Computed values

According to r2SCAN, ordered Sn0.5Si2.5N4 [Pm] has a V/N of 11.3 Å^3/atom.
At the MS-PBEl level, lithium disulfide [P63/mmc] (+3% biaxial strain in the (0001) plane) shows a V/N of 17.8 Å^3/atom.
According to MACE-MPA-0 (machine-learned potential), Fe7GaAl4 [P-3m1] has a frequency of the lowest Γ-point optical mode (negative values denote imaginary frequencies) of 96.31 1/cm.
According to HSE06, SrZnSi (strontium zinc silicide) [P-6m2] (on the lattice of LaZnSi) has a calculated electronic band gap of 0.00 eV.
At the r2SCAN level, the Ta-Mn-Ni compound Ta5Mn4Ni [P4/mmm] (+1% biaxial strain in the (001) plane) shows an out-of-plane strain ε⊥ for the (001) orientation of -0.923 %.
According to LDA, cubic lead titanate [Pm-3m] has a median optical transition energy of 4.978 eV.
At the CAM-B3LYP level, C3H3BrN2O3 [P21/m] (at 2 GPa) shows a calculated lowest direct bandgap of 7.043 eV.
According to PET-OMat-S (machine-learned potential), Fe4Pt5Ni [P4/mmm] (at 3 GPa) has a V/N of 13.6 Å^3/atom.
At the LDA level, YGaSiGe [P4/mmm] (remark: doubtful: it includes the strain energy of another functional's geometry) shows a heat of formation of -0.46 eV/atom.
At the optB88-vdW level, Pb2SiGe2 [R3m] (remark: doubtful: it includes the strain energy of another functional's geometry) shows a heat of formation of 0.29 eV/atom.
At the TASK level, BeZnTe2 (beryllium zinc telluride) [Pm] (Pm order with 58% unlike pairs) shows a CBM effective mass of 0.38 mₑ.
As measured, unstrained UIr (P21/c) has a band gap of 0 eV (a metal, no gap). According to PBEsol+SOC, the U-Ir compound UIr [P21/c] (+4.5% uniaxial strain along [010], other dimensions held) (remark: doubtful) has a calculated electronic band gap of 0.00 eV.
At the HSE12 level, the Hf-Os-In compound Hf2OsIn [P4/mmm] (on the lattice of Hf2FeIn) shows a density of states within about 0.2 eV of the Fermi energy of 0.507 states/eV per atom.
According to r²SCAN+D3(BJ), AuSe2Br6 [P-1] (at 4 GPa) has a length of lattice vector a of 3.890 Å, a lattice constant b of 7.489 Å, a unit-cell edge length c of 8.556 Å, a mass density of 5.906 g/cc, an average nearest-neighbor distance of 2.401 Å and a shortest bond length from Br to its first coordination sphere of 2.324 Å.
At the r2SCAN level, Ta3Sb4 (tantalum antimonide) [I4/mmm] shows a density of states within about 0.2 eV of the Fermi energy of 0.412 states/eV per atom.
At the PBEsol level, the Mn-Fe-Ni compound Mn2Fe3Ni5 [P4/mmm] shows a c13 of 158.8 GPa, a c33 of 354.8 GPa, a c44 of 156.0 GPa, a maximum site-projected spin moment of 2.542 Bohr magnetons, a Poisson's ratio (Voigt–Reuss–Hill average) of 0.268 and a longitudinal wave speed cL in a polycrystal of 6.301 km s⁻¹.
According to r²SCAN+SOC, Li3AcAs2 (lithium actinium arsenide) [P-3m1] has a directional harmonic mean hole mass ⟨1/mh*⟩⁻¹ of 0.335 mₑ.
Experimentally, CO2 (Pa-3) has a volume of 14.82 Å³/atom (150 K, diffraction). At the HSE06+D3 level, carbon dioxide [Pbcn] (remark: doubtful: two programs disagree under rVV10) shows a V/N of 15.6 Å^3/atom.
According to AM05, the W-Au compound W3Au [Pm-3n] (+1.6% uniaxial strain along [111]) has a V/N of 15.8 Å^3/atom.
At the HSE06 level, KCN5O2 [Cc] shows a shortest bond length from C to its first coordination sphere of 1.326 Å and a first-shell C bond distance (max.) of 1.422 Å.
At the rev-vdW-DF2 level, WHfS2Te2 [P-3m1] shows a heat of formation of -0.63 eV/atom.
At the HSE06 level, CsGeH [P21/m] shows a calculated electronic band gap of 0.94 eV.
At the r2SCAN level, C10H10AuN2S8 [P-1] (remark: doubtful: it includes the strain energy of another functional's geometry) shows a heat of formation of -0.01 eV/atom.
At the Hartree-Fock level, CaNbVO6 (calcium niobium vanadium oxide) [Cm] (+3% shear strain between [010] and [100]) shows an energy at which optical absorption first reaches 10 per micrometre of 12.51 eV, an optical reflectance for 589 nm light of 6.274 %, a refractive index n (λ = 589 nm) of 1.668, a 589 nm extinction coefficient of 0.000, a refractive index n (λ = 193 nm) of 1.740 and a 193 nm extinction coefficient of 0.000.
At the EAM (force field) level, epsilon-iron (+1.2% shear strain between [11-20] and [1-100]) shows a ΔE vs. the undeformed cell of 0.136 meV per atom and a shear stress τ of 0.309 GPa.
In experiments on unstrained MnAlGe (Cu2Sb type, P4/nmm), the saturation moment per atom is 0.567 μB. According to r2SCAN, Cu2Sb-type manganese aluminum germanide (-2.25% biaxial strain in the (001) plane) has a magnetic moment of 0.72 Bohr magnetons per atom.
At the PBEsol level, ThZrTiO6 (thorium zirconium titanium oxide) [Cm] (-1.6% uniaxial strain along [100]) shows a V/N of 13.5 Å^3/atom.
At the r2SCAN level, the V-Re compound V2Re7 [P-3m1] shows a density of states within about 0.2 eV of the Fermi energy of 0.755 states/eV per atom.
At the HSE06 level, MgZn3S2Se2 [Fmm2] shows a calculated electronic band gap of 2.94 eV.
At the r2SCAN level, Ti2Nb2CN [P3m1] shows a V/N of 13.3 Å^3/atom.
At the HSEsol level, ordered Co2Si0.5Ge0.5 [Pmc21] (remark: doubtful: the cell isn't fully relaxed) shows a V/N of 11.3 Å^3/atom.
At the r2SCAN level, Ba2SrFe3O9 [P-3m1] (+2.25% shear strain between [11-20] and [1-100]) (remark: doubtful: the cells may differ in a second way, such as a distortion that only some of them made, so their differences needn't come from the stated change) shows a shortest bond length from Fe to its first coordination sphere of 1.861 Å and a first-shell Fe bond distance (max.) of 2.089 Å.